orthorhombic MnAl (Pnma, no. 62), no spin
functional: r2SCAN meta-GGA
cell volume per atom: 12.2 Å^3/atom

cubic CaCu₃Pt₄O₁₂ (Im-3, no. 204)
functional: r2SCAN+U
cell volume per atom: 10.6 Å^3/atom
experiment: volume = 10.50 Å³/atom (diffraction)

orthorhombic Tc₂CoRu (Cmcm, no. 63)
functional: r2SCAN meta-GGA
cell volume per atom: 12.9 Å^3/atom

monoclinic NaCa₅Nb₆O₁₉ (C2, no. 5)
functional: r2SCAN meta-GGA
cell volume per atom: 13.1 Å^3/atom

orthorhombic SnO (Pca2₁, no. 29)
functional: r2SCAN+rVV10
cell volume per atom: 19.0 Å^3/atom
experiment: SnO (P4/nmm): volume = 18.13 Å³/atom (296 K, diffraction)

triclinic Zr₁₃Pd₁₁Cu₂Pb₁₃ (P1, no. 1)
functional: r2SCAN meta-GGA
cell volume per atom: 22.0 Å^3/atom

Ruddlesden-Popper Ca₃Ru₂O₇
functional: r2SCAN+rVV10
cell volume per atom: 12.0 Å^3/atom

orthorhombic RhNbO₄ (Cmmm, no. 65)
functional: r2SCAN meta-GGA
cell volume per atom: 11.1 Å^3/atom

MgBeTe2 (Pna21)
functional: r2SCAN meta-GGA
cell volume per atom: 27.8 Å^3/atom

monoclinic FeScSi₂O₇ (C2, no. 5)
functional: r2SCAN+U
cell volume per atom: 11.1 Å^3/atom

hexagonal Sc₂HfCO₂ (P6₃/mmc, no. 194)
functional: r2SCAN meta-GGA
cell volume per atom: 11.8 Å^3/atom

NpB6O12 (R-3)
functional: r2SCAN meta-GGA
cell volume per atom: 11.3 Å^3/atom

tetragonal Ta₃Re₂Au₂ (I4/mmm, no. 139)
functional: r2SCAN meta-GGA
cell volume per atom: 16.6 Å^3/atom

monoclinic K₅As₄ (C2/m, no. 12)
functional: r2SCAN+rVV10
cell volume per atom: 31.4 Å^3/atom

orthorhombic LuScO₃ (Pnma, no. 62)
functional: r2SCAN meta-GGA
cell volume per atom: 11.9 Å^3/atom

monoclinic TlNbO₄ (C2/c, no. 15)
functional: r2SCAN meta-GGA
cell volume per atom: 12.4 Å^3/atom